Computed values

compound & space group & system & method & remark & result & experiment \\
\hline
ordered Na$_{0.5}$Li$_{0.5}$Ba$_{0.5}$Ca$_{2.5}$N & #38 & - & r2SCAN meta-GGA & doubtful: it includes the strain energy of another functional's geometry & formation energy -0.46 eV per atom & - \\
RuNiGeSi & #4 & (001) face, 4.7-Å-thick slab & SevenNet-0 (machine-learned potential) & - & surface energy 1.12 J/m² & - \\
ordered Mg$_{0.5}$Zn$_{0.5}$Se & #156 & (11$\bar{2}$0) face, 10.2-Å-thick slab & DFT (PBEsol) & - & ionization potential 5.96 eV & - \\
Ge3Si3P4As2 & - & S substituting for As (next to 2 Ge and 1 Si) in a sheet, 1 in 6 & DFT (PBEsol) & doubtful & substitution energy 0.25 eV & - \\
MnP-type NiSi & Pnma & (110) surface, 4.2 Å film & vdW-DF2 & doubtful & density of states within about 0.2 eV of the Fermi level 0.431 states/eV per atom & - \\
CuAlTe$_{2}$ & #122 & (110) face, 8.5-Å-thick slab & DFT (PBEsol) & - & surface energy 0.41 J/m² & - \\
Janus PtSSe & - & sheet, number of layers: 3 & PBE+D3(BJ) & doubtful & work function 5.59 eV & - \\
In$_{4}$Ga$_{2}$TeSe$_{5}$ & - & sheet & PBE+D4 & - & electron affinity 4.27 eV & - \\
ordered Mg$_{0.5}$Zn$_{0.5}$O & #8 & (010) face, 6.5-Å-thick slab & DFT-LDA & - & electron affinity 3.94 eV & - \\
Al2O3 & - & (100) film, about 12 Å thick, with Ga for the outermost Al & HSE06@PBE & - & calculated smallest direct gap 5.583 eV & - \\
face-centered cubic Cu & - & (311) face, 4.3-Å-thick slab & DFT-LDA & - & work function 4.74 eV & work function 4.42 eV ((311) face) \\
ordered TaAs$_{0.75}$P$_{0.25}$ & #5 & point defect $\mathrm{Si_{As}}$ (site 2 of 2), 1 out of 12 & DFT (PBEsol) & doubtful & calculated gap between filled and empty levels 0.000 eV & - \\
HfTiNbN$_{3}$ & #44 & (010) face, 4.4-Å-thick slab & r2SCAN meta-GGA & - & work function 2.63 eV & - \\
MgSi$_{2}$ & #166 & - & DFT (PBE) & doubtful & density of states within about 0.4 eV of the Fermi level 0.282 states/eV per atom & - \\
W2Te3S & - & sheet & DFT (PBEsol) & - & formation energy -0.28 eV per atom & - \\
orthorhombic PtSi & Pnma & (001) surface, 11.9 Å film & DFT (PBE) & - & work function 4.72 eV & PtSi (Pnma): work function 5.4 eV (approximate mid-value of reported values) \\
SnPtS$_{4}$ & #12 & sheet, number of layers: 3 & MS2 & - & electron affinity 4.99 eV & - \\
RuCuAl & Fmmm & neutral Cu vacancy, 24-atom cell & DFT (PBEsol) & - & mean outward shift of the defect site's first shell of neighbours -0.077 Å; largest shift of a host atom 0.142 Å & - \\
Pt3TeSe5 & P3m1 & - & r2SCAN+D3(BJ) & - & density of states within about 0.4 eV of the Fermi level 0.284 states/eV per atom & - \\
Ag & #166 & (11$\bar{2}$0) face, 5.7-Å-thick slab & r2SCAN meta-GGA & - & surface energy 1.08 J/m² & Ag (Fm-3m): mean surface energy 1.14 J/m² (crystal-vapour) \\
NaBiSe$_{2}$ & #227 & (001) face, 6.0-Å-thick slab & DFT (PBE) & - & calculated smallest direct gap 1.668 eV & - \\
MnFePdSi & - & (110) film, approximately 8 Å thick, with Co on the outermost Fe sites & DFT (PBEsol) & - & density of states within about 0.2 eV of the Fermi level 0.615 states/eV per atom; spin polarisation near the Fermi level 19.34 %; largest spin moment on one atom 3.691 μB & - \\
Ti$_{3}$NbSi$_{4}$ & #47 & - & DFT (PBE) & - & calculated band gap 0.00 eV & - \\
tetrataenite (FeNi) & - & - & DFT (PBEsol) & - & density of states within about 0.2 eV of the Fermi level 0.632 states/eV per atom; mean Fermi velocity 4.613 10⁵ m/s; spin polarisation near the Fermi level -33.15 %; largest spin moment on one atom 2.565 μB & Fe0.5Ni0.5 (alloy, Fm-3m): ordered moment 2.54 μB (single crystal, for Fe, 300 K, disordered, neutron scattering) \\
alpha-MoO$_{3}$ & - & sheet, 1L nanosheet & rev-vdW-DF2 & - & calculated smallest direct gap 2.540 eV & MoO3 (orthorhombic alpha-MoO3, Pnma): smallest direct gap 3.2 eV (nanostructure, diffuse reflectance spectroscopy) \\
HInO$_{2}$ & #31 & (100) face, 11.7-Å-thick slab & revPBE+D3(BJ) & - & ionization potential 6.06 eV & - \\
Ga$_{2}$AlAs$_{3}$ & #44 & - & r2SCAN meta-GGA & - & calculated widest gap near the Fermi level 1.437 eV; calculated gap between filled and empty levels 1.437 eV & - \\
monoclinic InSe & - & sheet, 1L nanosheet & PBE+D3(BJ) & - & electron affinity 3.68 eV & InSe (layered, R3m): electron affinity 4.45 eV (few layers) \\
L21 MnCo$_{2}$Si & - & - & DFT (PBE) & - & net magnetic moment 1.25 μB per atom & saturation moment per atom 1.2 μB (L21, polycrystal, bulk sample) \\
LiH & #225 & (110) face, 9.9-Å-thick slab & LAK & - & ionization potential 4.59 eV & - \\
Na$_{2}$Cd$_{3}$S$_{4}$ & #215 & - & HSE06@PBE & - & calculated band gap 2.33 eV & - \\
Sn$_{2}$GeZnO$_{4}$ & #6 & sheet, number of layers: 2 & optB88-vdW & - & mean electron effective mass 0.91 electron masses & - \\